Computed values

hexagonal BaSi₄O₉ [P-6c2, no. 188] by HSE06 hybrid DFT -> total magnetic moment per atom 0.0 μ_B/atom
trigonal mercury tungsten sulfide (HgWS₂) [P-3m1, no. 164], temperature: 300, doping: 20 by r²SCAN with spin-orbit coupling -> conductivity effective mass at an electron concentration of 10²⁰ cm⁻³ and 300 K 0.56 m0, doping-optimized n-type power factor at room temperature for a 10 fs scattering time 58.5 μW/(cm K²), best-axis power factor S²σ at optimal electron doping at room temperature for a relaxation time of 10 fs 80.3 μW/(cm K²), hole m*_cond at p = 10²⁰ cm⁻³ and 300 K 0.43 m0, power factor S²σ at optimal hole doping at room temperature for a relaxation time of 10 fs 19.2 μW/(cm K²), doping-optimized p-type power factor along the most favorable axis at room temperature for a 10 fs scattering time 28.7 μW/(cm K²)
monoclinic BiIO₇S [P2₁/c, no. 14] by r²SCAN+rVV10 -> frequency of the highest optical mode at q = 0 neglecting LO–TO splitting 1247 cm-1, phonon frequency ω of the strongest Raman-active mode with 700 < ω < 1400 cm⁻¹ 802 cm-1, scattering efficiency S of the strongest band at Raman shifts from 700 to 1400 cm⁻¹ 721.4 10⁻⁹ per cm and steradian, integrated intensity of the strongest Raman peak between 700 and 1400 cm⁻¹ relative to the whole spectrum 30 %, total Raman efficiency S_tot in the 700–1400 cm⁻¹ window without LO lines 1210.3 10⁻⁹ per cm and steradian
rhombohedral nickel platinum oxide (NiPtO₂) [R-3m, no. 166] by r²SCAN+U -> volumetric mass density 10.96 g/cm^3, decomposition energy (negative if stable) 3 meV atom⁻¹, electronic DOS g(E_F) 0.35 per eV per atom
orthorhombic vanadium oxide (V₂O₅) [Pmmn, no. 59] by a calculation of effective masses (r²SCAN on HSE06's structure, without spin-orbit coupling) -> electron effective mass in the lightest direction 2.07 m0, m*_e along the heaviest axis 31.51 m0, electron effective mass for density of states calculations 4.88 m0, vertical energy gap from the conduction band edge to the next band up 0.19 eV, minimum CB to CB+1 separation ΔE_min around the CBM 0.00 eV, energy of the lowest opposite-spin conduction state above the conduction band minimum 0.00 eV
hexagonal V₉CN₈ [P-6m2, no. 187] by r2SCAN meta-GGA -> modulus of elasticity in shear 254 GPa, E-modulus 614 GPa
tetragonal ZnSiAs₂ [P-42c, no. 112] by r²SCAN+rVV10 -> volumetric mass density 4.76 g/cm^3, decomposition energy (negative if stable) 24 meV atom⁻¹, E_coh 3.40 eV per atom; vs measured: ZnSiAs2 (chalcopyrite, I-42d): density = 4.7 g/cm³
cubic barium scandium iridium oxide (Ba₂ScIrO₆) [Fm-3m, no. 225], (210)-oriented surface by r2SCAN meta-GGA -> workfunction 3.4 eV
monoclinic ErLi₂RbBr₄Cl₂ [C2, no. 5] by r²SCAN+rVV10 -> ΔE_f -2.1 eV per atom
hexagonal intermetallic RbBaBi [P-62m, no. 189], temperature: 300 by Boltzmann equation in PET-MAD, on a structure that the potential relaxed and DFT didn't -> mean lattice thermal conductivity κ_L at room temperature (BTE, machine learning potential) 0.51 W/mK, largest principal value of the lattice thermal conductivity tensor at room temperature (machine learning interatomic potential, phonon BTE) 0.53 W/mK, phonon thermal conductivity κ_ph in the direction where it is lowest, from the Boltzmann equation with an ML potential at room temperature 0.49 W/mK, ratio of largest to smallest principal lattice thermal conductivity at room temperature from the phonon Boltzmann equation with a machine-learnt potential 1.08, direction-averaged LTC in the isotopically pure limit at room temperature (MLP-based phonon BTE) 0.51 W/mK, average phonon linewidth as a percentage of frequency at room temperature from a BTE calculation with a machine learning potential (MLP) 4.12 %
rhombohedral VSiO₃ [R-3, no. 148] by r²SCAN+U -> total magnetic moment per atom 0.0 μ_B/atom
tetragonal intermetallic FeGa₃ [P4₂/mnm, no. 136] by r2SCAN meta-GGA -> average volume per atom 16 A^3/atom; vs measured: volume = 16.07 Å³/atom (diffraction)
monoclinic Pb₂SiO₄ [P2₁/c, no. 14] by B3LYP -> calculated E_g 4.4 eV
triclinic nickel cobalt oxide (NiCo₃O₇) [P-1, no. 2] by r2SCAN meta-GGA -> bulk modulus B 225 GPa
monoclinic V₄Th₂SrBaO₁₂ [Pm, no. 6] by r²SCAN+U, at 300 K with vibrations -> r2SCAN+U volume at room temperature including vibrational effects 12.43 A^3/atom
monoclinic TlCs₂As₄P₃ [Cc, no. 9] by r²SCAN+rVV10 -> volumetric mass density 4.38 g/cm^3, decomposition energy (negative if stable) 55 meV atom⁻¹, E_coh 2.99 eV per atom
hexagonal MoWSe₂S₂ [P-6m2, no. 187], carriers: holes by a model fitted to full electron-phonon transport (PBEsol, on bands fitted to HSE06's, with spin-orbit coupling) -> p-type PF_max (averaged over directions, model fitted to full electron-phonon matrix elements) 90 μW/(cm K²)
trigonal SrGe₈O₂ [P-3m1, no. 164] by HSE06 hybrid DFT -> calculated E_g 0.8 eV
tetragonal intermetallic Pb₃Sn [P4/mmm, no. 123] by r²SCAN+rVV10 -> total magnetic moment per atom 0.0 μ_B/atom
cubic tin carbide (SnC₂) [Pa-3, no. 205] by DFT (PBEsol) -> total magnetic moment per atom 0.0 μ_B/atom
trigonal Sc₇LiB₈O₄ [P-3m1, no. 164] by r2SCAN meta-GGA -> volumetric mass density 3.82 g/cm^3, decomposition energy (negative if stable) 46 meV atom⁻¹, E_coh 6.34 eV per atom, electronic DOS g(E_F) 0.24 per eV per atom
rhombohedral Mo₆ThTe₃Se₅ [R3, no. 146] by r²SCAN+rVV10 -> volumetric mass density 7.88 g/cm^3, E_coh 4.89 eV per atom
SrAlTh2TaO9 [P21] by r2SCAN meta-GGA -> ΔE_f -3.6 eV per atom
LiYSi [P63/mmc], (11-28) surface by DFT (PBEsol) -> γ_surf 1.2 J m-2